zinc-blende SeZn (F-43m) was studied in DFT (PBEsol), where its calculated Eg (direct) equals 1.233 eV. As measured, SeZn (F-43m) has a band gap of 2.82 eV (zincblende, direct).
F6HfNa2 (Immm) was studied in r2SCANh, where its calculated Eg (direct) equals 8.236 eV.
As3InS6 (Cmc21) was studied in DFT (r2SCAN), where its calculated Eg (direct) equals 1.216 eV.
SrCu2O2 (I41/amd) was studied in vdW-DF3-opt2, where its calculated Eg (direct) equals 1.831 eV. When it is measured, the optical gap is 3.34 eV (at an unstated temperature, by spectroscopic ellipsometry, on a polycrystal).